Calculations on kesterite Cu2ZnSnS4 (uniaxial [001] strain of +0.5%) with PBEsol yield an average volume per atom of 19.5 Å³ per atom. Experiment gives unstrained Cu2ZnSnS4 (I-4) a volume of 20.02 Å³/atom (293 K, diffraction). Calculations on WN (P6_3mc, hexagonal) with r²SCAN yield a mean density of states in a window of roughly ±0.2 eV centred on EF of 0.665 states/eV per atom and an average Fermi velocity of 4.059 10⁵ m/s. With r²SCAN, we obtain for NiAgCu4Al2 (R3m, rhombohedral) a calculated band-gap energy of 0.00 eV. With PBE+D3(BJ), we obtain for ordered AlTe0.375Se0.375S0.25 (P3m1, trigonal) a calculated band-gap energy of 0.69 eV. Calculations on YGa5N6 (P3m1) with r²SCAN yield an average volume per atom of 12.6 Å³ per atom. Calculations on InGa5N6 (Cm, monoclinic) with PBE yield a calculated band-gap energy of 1.08 eV. With PBEsol, we obtain for ordered Mg0.25Zn0.75O (P3m1, trigonal) (remark: doubtful) a ⟨ε∞⟩ of 4.494 and a direction-averaged n(0) of 2.120. Calculations on LaMnAu2 (P4/mmm) with PBEsol yield a lattice constant a of 3.331 Å, a unit-cell parameter c of 7.216 Å, a volumetric mass density of 12.19 g/cc and a mean nearest-neighbor separation of 2.870 Å. With PBEsol, we obtain for TiMo2CrB4 (Amm2, orthorhombic) (under biaxial strain of -1% in the (100) plane) a mean density of states in a window of roughly ±0.2 eV centred on EF of 0.554 states/eV per atom. With rSCAN, we obtain for Na2LiGa3S3Se3 (P31c, trigonal) (remark: doubtful: it includes the strain energy of another functional's geometry) a configurational energy relative to the ordered P31m structure containing 67% unlike pairs of -0.977 meV atom⁻¹. Calculations on ordered Hf0.5Zr0.5SiN2O (P1, triclinic) (in the HfGeSi2N4O2 lattice) with GW (G0W0@PBEsol) yield a calculated band-gap energy of 4.78 eV. Calculations on Ge3Sn (P-3m1) (-0.8% biaxial strain in the (0001) plane) with PBEsol (remark: without LO-TO splitting) yield a maximum zone-center phonon frequency (no LO-TO splitting) of 278 1/cm. Calculations on Y3Si6N11 (P4bm, tetragonal) (under biaxial strain of +1.5% in the (001) plane) with r²SCAN yield a reciprocal of the direction-averaged inverse hole effective mass of 1.699 m₀, a strain energy Es of 6.097 meV atom⁻¹ and an average of the two in-plane principal stresses (tension taken as positive) of 5.703 GPa. Calculations on Ga3PAsSb (P3m1, trigonal) (in the In3PAsSb lattice) with PET-OMat-S (machine-learned potential) yield a bulk elastic modulus of 17 GPa. With PET-OMat-S (machine-learned potential), we obtain for CoSi2 (P4/mmm) an average volume per atom of 12.7 Å³ per atom. Experiment gives CoSi2 (Fm-3m) a volume of 12.87 Å³/atom (diffraction). Calculations on HfZr2O6 (C2, monoclinic) (uniaxial [100] strain of -2.4%) with r²SCAN+rVV10 yield an electron effective mass of 0.62 m₀.